First-principles data

PBEsol run on hexagonal CsLaS2 (space group #194) finished: bulk elastic modulus = 40 GPa
PBEsol+DMFT run on NiGa2S4 (space group C2/m), -4.5% biaxial strain in the (001) plane finished: maximum long-time d-shell magnetic moment in the paramagnetic phase = 0.990 μB, maximum short-time (τ = 0) d-shell moment = 1.295 μB
r2SCAN run on β-Li3O4Ta (space group #15), at p = 10 GPa finished: electron effective mass m* = 1.48 mₑ
r2SCAN run on hexagonal AgCu7 (space group #187), -1.5% biaxial strain parallel to (10-10) finished: c-axis lattice parameter = 4.142 Å, mass per unit volume = 9.463 g/cm^3, mean nearest-neighbor separation = 2.518 Å, shortest center-to-vertex distance in the Cu coordination polyhedron = 2.474 Å, first-shell Cu bond distance (max.) = 2.739 Å, ε_⊥ (normal to the (10-10) plane) = 1.737 %
rMS-RPBEl run on Ir3Al (space group I4/mcm) finished: theoretical bandgap energy = 0.00 eV
r2SCAN run on Ta3MoSi2 (space group Fmm2) finished: lattice parameter along the a axis = 5.045 Å, lattice constant b = 8.609 Å, c-axis lattice parameter = 8.655 Å, mass per unit volume = 12.28 g/cm^3, mean nearest-neighbor separation = 2.580 Å
r2SCAN run on orthorhombic As2CdGaPd10 (space group #47), +1% equibiaxial strain in (100), other strain components zero finished: mean nearest-neighbor separation = 2.584 Å, shortest center-to-vertex distance in the Cd coordination polyhedron = 2.841 Å, first-shell Cd bond distance (max.) = 2.913 Å
rev-vdW-DF2 run on trigonal Al2Ca2S5 (space group #164), with the lattice vectors of Ca2Al2Se5 finished: electron effective mass m* = 0.29 mₑ
RPA@r²SCAN run on cubic AlCoHgRh (space group #216) (remark: doubtful: it includes the strain energy of another functional's geometry) finished: enthalpy of formation = -0.13 eV per atom
PBEsol run on Ti3CrSi4 (space group R-3m) finished: mass per unit volume = 4.479 g/cm^3, mean nearest-neighbor separation = 2.468 Å, lattice parameter along the a axis = 3.957 Å, c-axis lattice parameter = 25.26 Å, average nearest-neighbor distance at the 6-coordinate Si site = 2.516 Å
MACE-MPA-0+D3(BJ) (machine-learned potential) run on triclinic C3H5NS2 (space group #2), at p = 1.5 GPa finished: volume = 10.4 Å^3/atom [experiment: C3H5NS2 (P-1) at ambient pressure: volume 11.34 Å³/atom (120 K, diffraction)]
PBEsol run on SrNi3O4 (space group Pm-3n), on the lattice of CaNi3O4 finished: electronic density of states near the Fermi level (within about 0.4 eV) = 0.443 states/eV per atom, largest atomic spin magnetic moment = 0.000 μB